SrAl₂O₄ (strontium monoaluminate) (space group P2₁/m)
functional: PBE0
theoretical smallest direct band-gap energy Eg,dir: 7.20 eV
D_calc: 4.41 g/cc
signed distance to the hull of all other phases (positive above): 61 meV/atom
measured: SrAl2O4 (P21): optical gap = 6.5 eV (onset of fundamental absorption in VUV spectra)

MgK₂Se₂ (space group Ibam)
functional: r²SCAN+rVV10
ΔEf: -1.5 eV/atom

Ba₃Ge₂Bi₃O₃H₃ (space group C2/m)
functional: DFT-HSE06
theoretical band gap Eg: 0.3 eV

BiNbTa₂ (space group P4/nmm)
functional: DFT-r2SCAN
D_calc: 12.78 g/cc
signed distance to the hull of all other phases (positive above): 18 meV/atom
atomization energy per atom: 6.17 eV/atom
Fermi-level density of states: 0.80 per eV per atom

HgTe7 (space group P3121)
functional: r²SCAN+rVV10
ΔEf: 0.0 eV/atom

Pt₂Ru (space group P-3m1)
functional: DFT-r2SCAN
V/N: 15 Å^3/atom

Be₂ZnO₃ (space group Fdd2)
functional: DFT-HSE06
ΔEf: -2.3 eV/atom

α-WNbLiO₆
functional: DFT-r2SCAN
bulk modulus B: 117 GPa

WTi₄Ge₅Sb₅ (space group P4/nmm), (001) surface plane, slab: large
functional: RPBE
H adsorption energy (RPBE): -0.03 eV
ΔE_OH* (RPBE): 0.47 eV
RPBE adsorption energy difference ΔE_H − ΔE_OH: -0.50 eV

Sc2TeO6 (space group P321)
functional: DFT-HSE06
theoretical smallest direct band-gap energy Eg,dir: 5.09 eV
theoretical Eg (with SOC): 4.99 eV

TiCl₃F (space group I4₁/a)
functional: DFT-r2SCAN
ΔEf: -2.3 eV/atom

NiPt3Zn4 (space group I4/mmm)
functional: DFT-r2SCAN
D_calc: 13.80 g/cc
signed distance to the hull of all other phases (positive above): 20 meV/atom
atomization energy per atom: 3.97 eV/atom
Fermi-level density of states: 0.25 per eV per atom

MoIn₁₈N₂₀ (space group Pmn2₁)
functional: DFT-r2SCAN
bulk modulus B: 127 GPa

MoSi₂O₇ (space group P2/c), (010) surface plane
functional: r²SCAN+U+rVV10
surface energy σ: 0.3 J/m2

Cd₃MgS₄ (space group P-43m)
functional: DFT-r2SCAN
r2SCAN electronic dielectric constant: 4.94

ZrMgLu₂S₆ (space group C2/m)
functional: DFT-r2SCAN
ΔEf: -2.0 eV/atom

In₃ZnPd₃Rh (space group P4/nmm)
functional: DFT-r2SCAN
bulk modulus B: 146 GPa

MnCoNiGa (space group F-43m), (110) surface, slab: large
functional: DFT-r2SCAN
H adsorption energy (r2SCAN): -0.89 eV
N adsorption energy (r2SCAN): -0.85 eV
difference in adsorption energies (H minus N) at the r²SCAN level: -0.04 eV

La4Y2O9 (space group P21/c)
functional: DFT-r2SCAN
D_calc: 6.09 g/cc
signed distance to the hull of all other phases (positive above): 50 meV/atom
atomization energy per atom: 7.00 eV/atom

SrBaC₃ (space group P-1)
functional: DFT-r2SCAN
V/N: 19 Å^3/atom

α-AgGaO2 (space group R-3m)
functional: DFT-r2SCAN
bulk modulus B: 160 GPa
measured: bulk modulus = 172 GPa (delafossite, powder, high-pressure X-ray diffraction)

GaZnLa₃S₇ (space group P6₃), against: water
functional: G0W0 from r²SCAN
bandgap calculated with G0W0: 3.59 eV

Be₅Hg₂Mg₃F₂₀ (space group I4₁/amd)
functional: DFT-HSE06
theoretical smallest direct band-gap energy Eg,dir: 6.80 eV

chalcopyrite CdSiSb₂
functional: DFT-HSE06
theoretical smallest direct band-gap energy Eg,dir: 0.88 eV
theoretical Eg (with SOC): 0.72 eV
D_calc: 5.27 g/cc
signed distance to the hull of all other phases (positive above): 67 meV/atom